Calculated properties

InAlGaN3 [Cc] was studied in PBE0@PBE, where its computed E_gap equals 3.52 eV.

Within PBE, the (0 1 0) face of InGaAlAs3 [Imm2] (8.3 Å thin film) is found to have a computed E_gap of 1.08 eV.

Within LDA, a two-dimensional structure of ZnSn3O4 [I4mm] (2L) is found to have a computed E_gap of 1.52 eV.

As measured, MoSSe (P3m1) has a band gap of 1.96 eV (film, 1 layer, 13 K, scanning tunnelling spectroscopy). MoSSe [P-3m1] was studied in HSE06@PBE, where its computed E_gap equals 1.03 eV.

The (1 0 0) face of GeSiO4 [Pmn21] (8.4 Å thin film) was studied in PBE, where its computed E_gap equals 1.12 eV.

Within HSE06@PBE, the (100) surface of Al2GaPAs2 [Imm2] (9.9 Å film) is found to have a computed E_gap of 1.42 eV.

As measured, SiO2 (amorphous, fused silica) has a band gap of 9.0 eV (298 K). α-cristobalite silica [P41212] was studied in RPBE, where its computed E_gap equals 5.59 eV.

Within LDA, a slab cut parallel to the (111) plane of cobalt (roughly 10 Å in thickness, outermost Co sites occupied by Fe) is found to have a computed E_gap of 0.00 eV.

Within HSE06@PBE, the (1 0 0) face of Ga2SeS [Pmn21] (3.7 Å thin film) is found to have a computed E_gap of 1.81 eV.

The (10-10) face of δ-Ni2Al3 (10.5 Å thin film) was studied in PBE, where its computed E_gap equals 0.00 eV.

Experiment gives bulk AlN (zincblende, F-43m) a band gap of 5.4 eV (298 K). The (110) surface of AlN [F-43m] (12.4 Å film) was studied in HSE06, where its computed E_gap equals 3.99 eV.

The (11-20) face of GeSi2 [P3m1] (7.8 Å thick hydrogen-passivated film) was studied in HSE03, where its computed E_gap equals 1.69 eV.

Within r2SCAN+D3(BJ), In4Al2Se3S3 [Cm] is found to have a computed E_gap of 1.57 eV.

The (100) surface of matlockite-type SrFBr [P4/nmm] (4.2 Å film) was studied in PBEsol, where its computed E_gap equals 4.82 eV.

Experimentally, bulk NbSiAs (PbFCl type, P4/nmm) has a band gap of 0 eV (a metal, no gap). Within r2SCAN+D3(BJ)-ATM, the (100) surface of NbSiAs [P4/nmm] (10.4 Å film) is found to have a computed E_gap of 0.00 eV.

Within PBEsol, the (0 1 0) face of CsBaI3 [Pnma] (10.5 Å thin film) is found to have a computed E_gap of 3.62 eV.

Experiment gives Si0.8C0.2 (alloy, amorphous) a band gap of 2.0 eV (film, plasma-deposited from SiH4 and C2H4). CSi4 [C2/m] was studied in PBE, where its computed E_gap equals 0.00 eV.

The (0 0 1) face of Mg4Sb2O [I4/mmm] (7.2 Å thin film) was studied in HSEsol, where its computed E_gap equals 0.00 eV.

Measurements on MgZnO2 (alloy, P63mc) find a band gap of 4.5 eV (film). MgZnO2 [I41/amd] was studied in PBE0@PBE, where its computed E_gap equals 4.50 eV.

TiMoCN [P3m1] was studied in PBE, where its computed E_gap equals 0.00 eV.

Within PBEsol, a slab cut parallel to the (100) plane of Ca3Hg2 (roughly 8 Å in thickness, outermost Hg sites occupied by Tl) is found to have a computed E_gap of 0.00 eV.

Within r²SCAN, In3NPSb [P3m1] is found to have a computed E_gap of 0.00 eV.

The (0 1 0) face of CdZn2SSe2 [Cm] (6.1 Å thin film) was studied in LDA, where its computed E_gap equals 1.72 eV.

When bulk InSb (sphalerite, F-43m) is measured, the band gap is 0.17 eV (300 K, direct). Within PBEsol, the (1 1 0) face of zinc blende indium antimonide [F-43m] (9.2 Å thin film) is found to have a computed E_gap of 0.72 eV.

Within HSE06, SiGe9 [Cm] is found to have a computed E_gap of 0.79 eV.

Heusler LiAg2Sn [Fm-3m] was studied in PBEsol, where its computed E_gap equals 0.00 eV.

Within r²SCAN, the (11-20) face of In2GaAs3 [P3m1] (4.2 Å thin film) is found to have a computed E_gap of 1.83 eV.

The (0 1 0) face of In3PAsSb [Imm2] (8.7 Å thin film) was studied in PBEsol, where its computed E_gap equals 0.64 eV.

Within MS2, a two-dimensional structure of MoSeTe [P63mc] (2L) is found to have a computed E_gap of 0.69 eV.

A two-dimensional structure of lithium hydroxide [P4/nmm] (2L) was studied in rev-vdW-DF2 (remark: doubtful), where its computed E_gap equals 3.63 eV.

Within PBE+D3(BJ), a slab cut parallel to the (11-20) plane of Al4C2Si (around 7 Å in thickness, indices relative to the ordered structure's axes, outermost Si exchanged for Sn) (remark: doubtful: the gap is so narrow that the bands may be crossed or inverted) is found to have a computed E_gap of 0.07 eV.

Within PBEsol, a sheet of CoCrCl6 is found to have a computed E_gap of 1.08 eV.